Compound & Space group & Case & Theory & Remark & Total magnetic moment per atom [μB per atom] & experiment \\
\hline
Li4NpO5 & I4/m & - & r²SCAN & - & 0.1 & - \\
AlB2-type plutonium diboride & - & +2% uniaxial strain along [0001] & LDA & not the ground state & 1.1 & - \\
MnZnF4 & C2/c & - & r²SCAN & - & 0.8 & - \\
Pb$_2$VO$_4$ & I4/mmm, No. 139 & - & MVS & - & 0.1 & - \\
Fe$_{13}$CoIr$_2$ & P4/mmm, No. 123 & - & HSE03 & - & 2.6 & - \\
TiMnRuAl & F$\bar{4}$3m, No. 216 & spins parallel & mBEEF & - & 0.5 & - \\
Cu2Sb-type manganese aluminum germanide & P4/nmm, No. 129 & +1% uniaxial strain along [100], other dimensions held & LDA & - & 0.7 & unstrained MnAlGe (Cu2Sb type, P4/nmm): saturation moment per atom = 0.567 μB \\
SrCo$_2$O$_3$ & Cmmm, No. 65 & +2.25% shear strain between [001] and [010] & GGA-PBEsol & doubtful & 0.4 & - \\
RhFe$_7$ & Fm$\bar{3}$m, No. 225 & on the lattice of RhNi7 & r2SCAN+rVV10 & - & 2.5 & - \\
LaVRhSn$_4$ & Pnma, No. 62 & - & GGA-PBE & - & 0.4 & - \\
SnFe3 & Pm-3m & - & LDA & - & 1.6 & SnFe3 (P63/mmc): net moment = 1.7 μB/atom (at 2 K, by SQUID magnetometry, on a single crystal) \\
Mn$_3$CuPtNi$_7$ & Pmmm, No. 47 & - & HSE06 & - & 1.5 & - \\
O & P41212 & at 6 GPa & HSE06+D3(BJ) & - & 1.0 & - \\
SrCuMnGe$_2$ & I$\bar{4}$m2, No. 119 & +3% uniaxial strain along [001], other dimensions held & HSE06 & - & 0.8 & - \\
NiCo$_4$ & I4/mmm, No. 139 & - & PBEsol+SOC & - & 1.4 & - \\
GdScSi & I4/mmm, No. 139 & +4.5% biaxial strain in the (001) plane & r²SCAN & - & 2.7 & - \\
UGe2 & Cmmm & +4.5% biaxial strain in the (100) plane & SOGGA11 & - & 0.6 & unstrained UGe2 (Cmmm): saturation moment per atom = 0.467 μB (low temperature) \\
Cs$_4$IrS$_4$ & C2/m, No. 12 & -1.5% uniaxial strain along [100] & revPBE0 & not the ground state & 0.3 & - \\
V$_3$ZrS$_8$ & R$\bar{3}$m, No. 166 & on the lattice of Hf3ZrS8 & HSE06+D3(BJ) & - & 0.2 & - \\
VMo$_2$S$_4$ & C2/m, No. 12 & - & LDA & - & 0.3 & - \\
Cu3Au-type MnPt$_3$ & - & - & LDA+SOC & - & 1.0 & saturation moment per atom = 1.03 μB (Cu3Au type, 77 K) \\
ScFeC2 & Amm2 & +0.8% biaxial strain in the (001) plane & LDA & - & 0.2 & - \\
Mn$_3$Fe$_2$Pt & P3m1, No. 156 & - & r²SCAN & not the ground state & 2.9 & - \\
zincblende manganese(II) telluride & - & - & GGA-PBEsol & - & 2.4 & - \\
AcRuCoO$_6$ & P312, No. 149 & -3% biaxial strain in the (10-10) plane & GGA-PBEsol & - & 0.2 & - \\
Ti$_2$W$_3$O$_{12}$ & Pbcn, No. 60 & on the lattice of In2W3O12 & HSE06 & - & 0.1 & - \\
FeGaIn & Pmmm, No. 47 & spins ferromagnetic & WC & - & 0.2 & - \\
Bi$_2$RuAlO$_6$ & R$\bar{3}$, No. 148 & - & r²SCAN & - & 0.1 & - \\
VCu$_3$ & P6$_3$/mmc, No. 194 & - & GGA-PBEsol & - & 0.0 & - \\
MnCo$_3$Al$_2$ & P$\bar{3}$m1, No. 164 & +3% uniaxial strain along [0001], other dimensions held & GGA-PBEsol & - & 0.7 & - \\
MnFe3Co3 & Fmm2 & +2.4% uniaxial strain along [010] & MS-B86bl & - & 2.4 & - \\
MnHgTe$_2$ & R$\bar{3}$m, No. 166 & spins up-up-down-down & GGA-PBEsol & - & 0.0 & - \\